First-principles data

(010)-oriented Y5S6 surface (C2/m, No. 12), 5.8 Å thick | r²SCAN+SOC (remark: doubtful: it includes the strain energy of another functional's geometry) | surface energy: 1.5 J/m²
Sc2AsO (R-3m, No. 166), Ge-on-As substitution, 1 of 7 replaced | r²SCAN | density of states within about 0.4 eV of the Fermi level: 0.369 states/eV per atom
(001)-oriented Nb2VC2 surface (C2/m, No. 12), 11.0 Å thick | r²SCAN | surface energy: 2.7 J/m²
Li2TlAsI6 (R-3, No. 148) | PET-MAD-S 1.6 (machine-learned potential) | volume: 39 Å³ per atom
Hf6Zr2C3N5 (Cm, No. 8), neutral Zr-on-Hf antisite defect (site 1 of 6), 48-site supercell | r²SCAN | density of states within about 0.4 eV of the Fermi level: 0.238 states/eV per atom
BaMg2AuAg (I4mm, No. 107), K-on-Ba substitution, 1 of 5 replaced | PET-MAD-S 1.6 (machine-learned potential) | substitution energy: 1.3 eV
Ba3Ru2NiO9 (P-3m1, No. 164), neutral vacant Ba site (site 2 of 2), 30-site supercell | PBEsol+DMFT (remark: not the ground state) | largest lasting moment of a d shell in the paramagnet: 2.250 μB | largest instantaneous moment of a d shell: 2.601 μB
(100)-oriented SrRhSn surface (P4/nmm, No. 129), 11.2 Å thick | r²SCAN | work function: 3.1 eV
Tl2PtCl4Br2 (I4/mmm), (101) surface, 5.7 Å film | HSE06 | ionization potential: 7.4 eV
MnGeCl4 (C2/m, No. 12) | rVV10 | net moment: 0.8 μB per atom
(11-20)-oriented RbPtO6I surface (P312, No. 149), 5.2 Å thick | r²SCAN+D3(BJ) | surface energy: 0.9 J/m²
(100)-oriented MgAg2SiTe4 surface (I-42m, No. 121), 9.4 Å thick | PBEsol (remark: doubtful: the cells may differ in a second way, such as a distortion that only some of them made, so their differences needn't come from the stated change) | surface energy: 0.6 J/m²
Ga3SiCP3 (Pm, No. 6) | HSE06 | theoretical band gap: 0.9 eV
(10-10)-oriented Rb2LiCrI6 surface (P-3m1, No. 164), 20.5 Å thick | r²SCAN | surface energy: 0.1 J/m²
TlBr2I (P6_3/mmc, No. 194), Te-on-I substitution, 1 of 8 replaced | r²SCAN | substitution energy: 1.1 eV
ordered Mg0.2Cd0.8O, (001) thin film, roughly 9 Å in thickness, outermost Cd sites occupied by Ca | LDA | electron affinity: 2.8 eV
UNi4Zn (F-43m), neutral Zn vacancy, 24-atom cell | PBEsol | density of states within about 0.4 eV of the Fermi level: 1.344 states/eV per atom
W5Mo7 (C2/m, No. 12) | LDA (remark: doubtful) | density of states within about 0.4 eV of the Fermi level: 0.560 states/eV per atom
Sc8P3S4O (R-3m), As substituting for P, 1 in 6 | vdW-DF2 (remark: doubtful: it includes the strain energy of another functional's geometry) | substitution energy: 0.8 eV
MnPt5P (P4/mmm, No. 123) | PBEsol | density of states within about 0.4 eV of the Fermi level: 0.470 states/eV per atom | spin polarisation near the Fermi level: 38.45 % | largest spin moment on one atom: 3.849 μB | orbital moment of the most magnetic element: 0.018 μB [observed: ordered moment 3.051 μB (for Mn, 9 K, powder neutron diffraction)]
In3GaAl4As8 (Cm, No. 8), Si-on-In substitution (site 3 of 3), 1 of 6 replaced | SOGGA (remark: doubtful) | net spin moment of the cell: 0.347 μB | largest spin moment on one atom: 0.044 μB
(0001)-oriented Cs2ThI6 surface (P-3m1, No. 164), 20.5 Å thick | r²SCAN | electron affinity: 2.7 eV
AlB2-type ZrB2 (P6/mmm), Au substituting for Zr, 1 in 8 | PBEsol | density of states within about 0.4 eV of the Fermi level: 0.164 states/eV per atom
(100)-oriented SrMoNiP2 surface (I-4m2, No. 119), 7.8 Å thick | PBEsol | density of states within about 0.2 eV of the Fermi level: 0.554 states/eV per atom
MgPdAuZn, (110) thin film, ≈13-Å-thick layer | HSE06 | theoretical band gap: 0.0 eV
Sn5Ge5Si6 (P1), neutral Sn vacancy (site 3 of 5), 32-atom cell, from the pure elements | PBEsol (remark: doubtful) | defect formation energy: 1.2 eV
(100)-oriented FeCuAl surface (P4/nmm, No. 129), 5.8 Å thick | PBEsol | work function: 4.0 eV
ordered MoS1.2Se0.8 (Cm, No. 8) | r²SCAN+D3(BJ)-ATM (remark: doubtful: it includes the strain energy of another functional's geometry) | energy of formation: -0.9 eV per atom
NbS2 (R-3m) | r²SCAN+D3(BJ) | volume: 20 Å³ per atom
Hf4Mn2Ir4NiPtAl4 (I-42m) | LDA (remark: doubtful: it includes the strain energy of another functional's geometry) | energy of mixing from Hf2MnIr2NiAl2 and Hf2MnIr2PtAl2 in the P-4m2 structure: -0.239 meV/atom
(101)-oriented Sn4SbAs2 surface (I-42m, No. 121), 5.2 Å thick | r²SCAN+D3(BJ) | density of states within about 0.2 eV of the Fermi level: 0.516 states/eV per atom
Cu5Au3In (Imm2) | PET-MAD-S 1.6 (machine-learned potential) | transverse speed of sound in a polycrystal: 1.577 km/s | elastic Debye temperature: 216.5 K